Calculated properties

Compound; Symmetry; Case; Functional; Remark; Result; experiment
beta-copper mercury iodide; -; (100) in-plane biaxial strain of +2.4%, no out-of-plane cell relaxation; DFT-LDA; -; "mh* (harmonic average over directions) 0.392 mₑ; elastic strain energy 6.873 meV atom⁻¹; mean in-plane normal stress in the tension-positive convention 1.450 GPa"; -
BaSr2Ti3O9; P4/mmm; +1.5% uniaxial strain along [110]; DFT (PBEsol); -; "mh* (harmonic average over directions) 1.167 mₑ; elastic strain energy 2.274 meV atom⁻¹; σ_uniaxial (tensile > 0) 4.238 GPa"; -
BYNO (Ba2YNbO6); Fm-3m, No. 225; -; DFT (PBE); doubtful; mh* (harmonic average over directions) 1.455 mₑ; -
GeSnI4; -; atomically thin sheet, both in-plane lattice constants changed by -1.5%; DFT (PBE); doubtful; mh* (harmonic average over directions) 1.282 mₑ; -
hexagonal InGaO3; P63/mmc, No. 194; -; DFT (PBE); -; mh* (harmonic average over directions) 1.570 mₑ; -
SnWO5; Pm, No. 6; (001) in-plane biaxial strain of +1%, no out-of-plane cell relaxation; DFT (PBEsol); doubtful; mh* (harmonic average over directions) 2.117 mₑ; -
CsLuS2O8; C2/m, No. 12; (100) in-plane biaxial strain of +1.5%, no out-of-plane cell relaxation; r2SCAN meta-GGA; doubtful; mh* (harmonic average over directions) 4.118 mₑ; -
GeSn3S5Se3; Pm, No. 6; ε_biax = -0.8% in the (001) plane; r2SCAN meta-GGA; -; mh* (harmonic average over directions) 0.596 mₑ; -
InPb2NbO6; P4/mmm, No. 123; -; DFT (PBE); -; mh* (harmonic average over directions) 0.676 mₑ; -
Sc4O4TeSe; Cmmm, No. 65; -; r2SCAN meta-GGA; doubtful; mh* (harmonic average over directions) 0.474 mₑ; -
SrMgGe; F-43m, No. 216; at the lattice parameters of CaMgGe; vdW-DF-cx; -; "mh* (harmonic average over directions) 0.482 mₑ; shear modulus (VRH average) 23.42 GPa; VRH-averaged elastic modulus E 61.59 GPa; c11 110.0 GPa; c12 28.11 GPa"; -
LiCuCl2; Pmn21, No. 31; -; DFT (PBE); doubtful; mh* (harmonic average over directions) 1.627 mₑ; -
t-zirconium dioxide; -; (110) in-plane biaxial strain of -3.6%, no out-of-plane cell relaxation; BLYP; doubtful; mh* (harmonic average over directions) 1.087 mₑ; -
3R-tungsten disulfide; R3m, No. 160; -1% uniaxial strain parallel to [0001]; DFT-LDA; -; "mh* (harmonic average over directions) 0.607 mₑ; elastic strain energy 0.248 meV atom⁻¹; σ_uniaxial (tensile > 0) -0.477 GPa"; WS2 (single-layer 2H, P63/mmc): hole mass 0.45 m_e (monolayer, doped, 85 K, ARPES)
Ba3BAsO3; P63/mmc, No. 194; -; DFT (PBE); doubtful; mh* (harmonic average over directions) 0.726 mₑ; -
Ag3AsSe3; R3c, No. 161; -; mBJ; -; mh* (harmonic average over directions) 0.382 mₑ; -
aluminum nitride (AlN); P63/mmc, No. 194; -; DFT-LDA; -; mh* (harmonic average over directions) 1.870 mₑ; -
calcium metaniobate (CaNb2O6); P42/mnm, No. 136; ε_biax = -3.6% in the (001) plane; DFT (PBE); -; mh* (harmonic average over directions) 2.260 mₑ; -
BiSbSTe2; R3m, No. 160; -; DFT-LDA; doubtful: the gap is so narrow that the bands may be inverted; mh* (harmonic average over directions) 0.068 mₑ; -
WS3; P-421m; -; LAK; -; mh* (harmonic average over directions) 1.103 mₑ; -
PbHgSSe; Pmm2, No. 25; -; DFT (PBEsol); doubtful: the gap is so narrow that the bands may be inverted; mh* (harmonic average over directions) 0.862 mₑ; -
cubic BTO; Pm-3m, No. 221; +1% uniaxial strain parallel to [110]; DFT (PBEsol); doubtful; mh* (harmonic average over directions) 1.106 mₑ; -
BaMgTe2O7; Ama2, No. 40; +1.5% uniaxial strain parallel to [100]; LAK; doubtful; mh* (harmonic average over directions) 1.970 mₑ; -
KYSn2O6; P4/mmm, No. 123; -; DFT (PBE); -; mh* (harmonic average over directions) 1.682 mₑ; -